First-principles data

At the PBE level, BiHoO₆Sr₂ in P2₁/c shows a V/N of 15.2 Å³/atom.
According to r2SCAN+rVV10, BrIrTe in C2/m has a V/N of 25.9 Å³/atom.
According to PBE, LaAu3Br6 in R-3 has a V/N of 37.6 Å³/atom.
As measured, FeCO3 (R-3c) has a volume of 9.75 Å³/atom (diffraction). According to r2SCAN+U+rVV10, iron carbonate in C2/c has a V/N of 9.7 Å³/atom.
According to r²SCAN, AsKPt in P-6m2 has a V/N of 26.0 Å³/atom.
According to PBE, vanadium beryllide in I4/mmm has a V/N of 8.3 Å³/atom.
When LuMg (Pm-3m) is measured, the volume is 25.89 Å³/atom (diffraction). At the r²SCAN level, CsCl-type LuMg shows a V/N of 25.7 Å³/atom.
According to r²SCAN, AuBaPt₃Rh in P-6m2 has a V/N of 19.5 Å³/atom.
At the r²SCAN level, Ni₂Zn₃Zr in P6/mmm shows a V/N of 14.2 Å³/atom.
According to PBE, S₂TiV in P-3m1 has a V/N of 14.2 Å³/atom.
According to r²SCAN, InPt in P2₁3 has a V/N of 18.0 Å³/atom.
At the r²SCAN level, CoScSi₂Zr in C2/m shows a V/N of 15.9 Å³/atom.